Computed values

HfPtPd2 in I4/mmm
functional: GGA-PBEsol
near-Fermi-level density of states (DOS, window half-width ≈ 0.2 eV): 0.406 states/eV per atom
mean magnitude of the group velocity on the Fermi surface: 4.405 10⁵ m/s
G$_{Hill}$: 89.85 GPa
aggregate Young's modulus Y (VRH): 236.6 GPa
single-crystal elastic constant C11: 292.8 GPa
single-crystal elastic constant C12: 182.6 GPa

CuAl in P6/mmm, on the lattice of NiAl
functional: r²SCAN
near-Fermi-level density of states (DOS, window half-width ≈ 0.2 eV): 0.254 states/eV per atom

Pd$_5$In in P-6m2, hexagonal, keeping the Ag$_5$In lattice
functional: r²SCAN
near-Fermi-level density of states (DOS, window half-width ≈ 0.2 eV): 1.614 states/eV per atom
intraband plasma frequency ω$_p$ (isotropic average): 4.164 eV
ħω_p,ab: 4.476 eV
intraband plasma frequency ω$_p$ (E ∥ c): 3.458 eV
bulk resistivity × MFP, directional mean: 10.27 10⁻¹⁶ Ω m²
resistivity–mean free path product in the basal plane: 8.493 10⁻¹⁶ Ω m²

BaLaCuO$_4$ in I4mm, tetragonal, (001)-plane biaxial strain: +1%
functional: AM05
near-Fermi-level density of states (DOS, window half-width ≈ 0.2 eV): 0.255 states/eV per atom

LaAu$_2$Zn$_2$ in I4/mmm, tetragonal, under uniaxial strain of +1% in the [001] direction
functional: WC
near-Fermi-level density of states (DOS, window half-width ≈ 0.2 eV): 0.568 states/eV per atom
ΔE vs. the undeformed cell: 0.020 meV/atom
stress along the uniaxial loading direction (positive for tension): 0.378 GPa

NiAgZn$_5$ in P4/mmm, tetragonal
functional: mBEEF
near-Fermi-level density of states (DOS, window half-width ≈ 0.2 eV): 0.350 states/eV per atom

Ti$_2$FeIr$_2$PdAl$_2$ in P-4m2, tetragonal
functional: r2SCAN-L
near-Fermi-level density of states (DOS, window half-width ≈ 0.2 eV): 0.473 states/eV per atom
near-E$_F$ spin polarization: 36.74 %
highest spin moment of any atom: 1.069 μB

Zr4CN3 in P-3m1
functional: LDA
near-Fermi-level density of states (DOS, window half-width ≈ 0.2 eV): 0.278 states/eV per atom

ScAgGa in P-6m2, hexagonal
functional: r²SCAN
near-Fermi-level density of states (DOS, window half-width ≈ 0.2 eV): 0.682 states/eV per atom
mean magnitude of the group velocity on the Fermi surface: 4.410 10⁵ m/s
intraband plasma frequency ω$_p$ (isotropic average): 5.066 eV
ħω_p,ab: 4.016 eV
intraband plasma frequency ω$_p$ (E ∥ c): 6.690 eV
bulk resistivity × MFP, directional mean: 10.75 10⁻¹⁶ Ω m²

MoSi2-type HfPd$_2$
functional: WC
near-Fermi-level density of states (DOS, window half-width ≈ 0.2 eV): 0.606 states/eV per atom
mean magnitude of the group velocity on the Fermi surface: 4.148 10⁵ m/s

NbW$_2$AlN$_4$ in P3m1, trigonal
functional: LDA
near-Fermi-level density of states (DOS, window half-width ≈ 0.2 eV): 0.448 states/eV per atom

NbPdGe in P6$_3$mc, hexagonal
functional: MVS
near-Fermi-level density of states (DOS, window half-width ≈ 0.2 eV): 0.644 states/eV per atom

AuSn in P6/mmm, on the lattice of CuSn
functional: TM
remark: doubtful
near-Fermi-level density of states (DOS, window half-width ≈ 0.2 eV): 0.366 states/eV per atom

MoRh$_6$Sn in P4/mmm, tetragonal, keeping the MoRh$_6$Ga lattice
functional: HSE
near-Fermi-level density of states (DOS, window half-width ≈ 0.2 eV): 0.436 states/eV per atom

Ag$_2$ZnIn in I-4m2, tetragonal
functional: GGA-PBEsol
near-Fermi-level density of states (DOS, window half-width ≈ 0.2 eV): 0.311 states/eV per atom
mean magnitude of the group velocity on the Fermi surface: 9.502 10⁵ m/s
G$_{Hill}$: 20.18 GPa
aggregate Young's modulus Y (VRH): 56.43 GPa
single-crystal elastic constant C11: 111.2 GPa
single-crystal elastic constant C12: 82.06 GPa

HfIrCuAl in F-43m, cubic
functional: GGA-PBEsol
near-Fermi-level density of states (DOS, window half-width ≈ 0.2 eV): 0.598 states/eV per atom
mean magnitude of the group velocity on the Fermi surface: 4.151 10⁵ m/s
G$_{Hill}$: 40.88 GPa
aggregate Young's modulus Y (VRH): 114.3 GPa
single-crystal elastic constant C11: 216.8 GPa
single-crystal elastic constant C12: 172.8 GPa

BaLaAu$_2$Sn$_2$ in P-3m1, trigonal, under uniaxial strain of +1.5% in the [0001] direction
functional: GGA-PBEsol
near-Fermi-level density of states (DOS, window half-width ≈ 0.2 eV): 0.476 states/eV per atom
ΔE vs. the undeformed cell: 0.608 meV/atom
stress along the uniaxial loading direction (positive for tension): 0.577 GPa

Ti3Ga5 in Pmmm
functional: TM
near-Fermi-level density of states (DOS, window half-width ≈ 0.2 eV): 0.502 states/eV per atom

MgGa$_3$ in Pm-3m, cubic
functional: HISS+SOC
near-Fermi-level density of states (DOS, window half-width ≈ 0.2 eV): 0.285 states/eV per atom

Al2PtPd in P4/mmm, on the lattice of Mg2PtPd
functional: optB88-vdW
near-Fermi-level density of states (DOS, window half-width ≈ 0.2 eV): 0.382 states/eV per atom
mean magnitude of the group velocity on the Fermi surface: 7.536 10⁵ m/s

YNi$_4$In in F-43m, cubic
functional: PBEsol+SOC
near-Fermi-level density of states (DOS, window half-width ≈ 0.2 eV): 0.691 states/eV per atom

Nb$_2$Pt in P4/nmm, tetragonal
functional: MS-PBEl
near-Fermi-level density of states (DOS, window half-width ≈ 0.2 eV): 0.792 states/eV per atom

Heusler ScPd$_2$Sn in Fm-3m, cubic
functional: LDA
near-Fermi-level density of states (DOS, window half-width ≈ 0.2 eV): 0.484 states/eV per atom
mean magnitude of the group velocity on the Fermi surface: 4.855 10⁵ m/s

ZrAgGa2 in P4/mmm, +1.5% biaxial strain in the (001) plane
functional: sX-LDA
near-Fermi-level density of states (DOS, window half-width ≈ 0.2 eV): 0.295 states/eV per atom
mean magnitude of the group velocity on the Fermi surface: 7.450 10⁵ m/s

BaLaV$_2$O$_5$ in P4/mmm, tetragonal
functional: HSE
near-Fermi-level density of states (DOS, window half-width ≈ 0.2 eV): 0.077 states/eV per atom
near-E$_F$ spin polarization: 57.00 %
highest spin moment of any atom: 1.730 μB

Ta$_4$Au in I4/m, tetragonal
functional: HISS
near-Fermi-level density of states (DOS, window half-width ≈ 0.2 eV): 0.655 states/eV per atom

Ti2WCu in P4/mmm
functional: GGA-PBEsol
near-Fermi-level density of states (DOS, window half-width ≈ 0.2 eV): 0.961 states/eV per atom
mean magnitude of the group velocity on the Fermi surface: 3.319 10⁵ m/s
G$_{Hill}$: 59.59 GPa
aggregate Young's modulus Y (VRH): 159.5 GPa
single-crystal elastic constant C11: 242.6 GPa
single-crystal elastic constant C12: 154.3 GPa

Ba$_2$Ag$_2$CoO$_2$Se$_2$ in I4/mmm, tetragonal
functional: rVV10
near-Fermi-level density of states (DOS, window half-width ≈ 0.2 eV): 0.444 states/eV per atom
near-E$_F$ spin polarization: -73.27 %
highest spin moment of any atom: 1.967 μB
observed: ordered moment = 3.97 μB (for Co, 5 K, powder neutron diffraction)

BaPb2MgO in P4/mmm
functional: WC
near-Fermi-level density of states (DOS, window half-width ≈ 0.2 eV): 0.382 states/eV per atom
G$_{Hill}$: 23.60 GPa
aggregate Young's modulus Y (VRH): 61.14 GPa
single-crystal elastic constant C11: 89.71 GPa
single-crystal elastic constant C12: 28.67 GPa
single-crystal elastic constant C13: 19.60 GPa

W4MoC4 in I4/m, on the lattice of Ta4MoC4
functional: LDA+SOC
near-Fermi-level density of states (DOS, window half-width ≈ 0.2 eV): 0.504 states/eV per atom

TaTiNb$_4$Si$_4$ in P4/m, tetragonal, +1% biaxial strain in (001), no Poisson relaxation
functional: rVV10
near-Fermi-level density of states (DOS, window half-width ≈ 0.2 eV): 0.571 states/eV per atom

Nb$_4$N$_5$ in I4/m, tetragonal, uniaxially strained by +1.5% along [100], zero transverse strain
functional: r2SCAN+SOC
near-Fermi-level density of states (DOS, window half-width ≈ 0.2 eV): 0.216 states/eV per atom